Crystal  Symmetry  System  Theory  Result
TlZr2AsSe2  R-3m  -  r2SCAN+rVV10  density 7.21 g/cm³; energy above competing phases -4 meV/atom; cohesive energy 5.06 eV/atom; states at Fermi level 0.25 per eV per atom
SnBaS2 (010) surface  P21/c, no. 14  -  r2SCAN  surface energy 0.25 J/m²
ZnAl2Se4  Fd-3m  (100) surface  r2SCAN  surface energy 0.53 J/m²
Y7LiSi8  Pmmn, no. 59  -  r2SCAN  density 4.14 g/cm³; energy above competing phases 29 meV/atom; cohesive energy 5.04 eV/atom; states at Fermi level 0.45 per eV per atom
Cu4CsP2  R-3m, no. 166  -  r2SCAN  net moment 0.00 μB per atom
Ge2Nb9S6 (21-30) surface  P-62m, no. 189  -  r2SCAN  surface energy 1.17 J/m²
SrCaO2  I-42d  -  a hybrid's calculation of manganese's light (HSE06 ΔSCF on r2SCAN+U's structure, scaled to measurement)  energy of Mn²⁺'s emission 2.31 eV
HfTi2N3  I4/mmm  (110) surface  r2SCAN  work function 2.42 eV